DFT results

Compound	Space group	Functional	Result	experiment
Ti2AlN MAX phase	-	revPBE	formation energy -1.09 eV/atom	-
CuMnO2	C2/m, #12	r2SCANh	lattice constant a 5.601 Å; lattice constant b 2.870 Å; lattice constant c 5.863 Å; cell angle β 103.97 degrees	a = 5.592, b = 2.883, c = 5.892 Å (on the paper's own axes)